[PBE] CrB [Cmcm]: volume = 8 Å³ per atom; vs experiment: volume 8.55 Å³/atom (diffraction)
[r²SCAN+rVV10] Ca₇SiSb₂O₂ [I4/mmm]: volume = 23 Å³ per atom
[r2SCAN] Ta₃Os₃Be₂Si [P6̄2m]: volume = 14 Å³ per atom
[PBE] MgCu₂Al [Fm3̄m]: volume = 14 Å³ per atom
[r2SCAN] Rb₂LuYO₄ [Pmma]: volume = 17 Å³ per atom
[r²SCAN+D4] S₂O₃Br₃ [P1]: volume = 27 Å³ per atom
[r2SCAN] Ta₃Mn₃C [P3̄1m]: volume = 15 Å³ per atom
[r2SCAN] Li₂ZnGe [F4̄3m]: volume = 14 Å³ per atom; vs experiment: volume 14.28 Å³/atom (diffraction)
[r²SCAN+rVV10] Tb₃TiBi₅ [P6₃/mcm]: volume = 27 Å³ per atom
[r²SCAN+U+rVV10] MoPoCl₂ [Cm]: volume = 28 Å³ per atom
[r2SCAN] Li₂AcSi₂ [I4/mmm]: volume = 21 Å³ per atom
[PBE] CsNaSn2 [C2/c]: volume = 44 Å³ per atom
[r2SCAN] TlCrSe2 [R3m]: volume = 24 Å³ per atom
[r²SCAN+rVV10] Cs2BaSnTe4 [I-42m]: volume = 42 Å³ per atom
[PBE] KBCl₄ [Pmn2₁]: volume = 30 Å³ per atom
[r²SCAN+rVV10] NiBi₂ [Pnma]: volume = 23 Å³ per atom
[r²SCAN+U] Li₃UO₄ [I4/mmm]: volume = 10 Å³ per atom
[r²SCAN+rVV10] TlLuSe2 [Fd-3m]: volume = 27 Å³ per atom
[r²SCAN+rVV10] Ca2BeOsN4 [I-4], no spin: volume = 12 Å³ per atom
[r2SCAN] Li2ZrSb2 [P-3m1]: volume = 23 Å³ per atom
[HSE06] Rb₂TiF₆ [Fm3̄m]: volume = 19 Å³ per atom
[r²SCAN+rVV10] Tl₃InAs₂ [Ibam]: volume = 29 Å³ per atom
[r²SCAN+U+rVV10] CsY₅CoI₈ [P4/m]: volume = 36 Å³ per atom
[r2SCAN] UNpSe₅ [P4₂mc]: volume = 23 Å³ per atom
[PBE] Cs₃K₃As₂ [P3m1]: volume = 44 Å³ per atom
[r²SCAN+U+rVV10] Mn3O4 [I41/amd]: volume = 11 Å³ per atom; vs experiment: volume 11.25 Å³/atom (295 K, diffraction)
[r2SCAN] Ca₃Mg₂N₂F₄ [Immm], NM calculation: volume = 14 Å³ per atom
[r2SCAN] Ca2CoNbO6 [P21/c]: volume = 11 Å³ per atom
[r²SCAN+rVV10] Gd₂CuO₄ [I4/mmm]: volume = 13 Å³ per atom; vs experiment: volume 12.75 Å³/atom (diffraction)
[r2SCAN] CsScCl3 [P63/mmc]: volume = 28 Å³ per atom
[r2SCAN] elpasolite Cs₂NaInBr₆: volume = 35 Å³ per atom
[r²SCAN+rVV10] NaYSi₂O₄(OH)₄ [P2₁]: volume = 9 Å³ per atom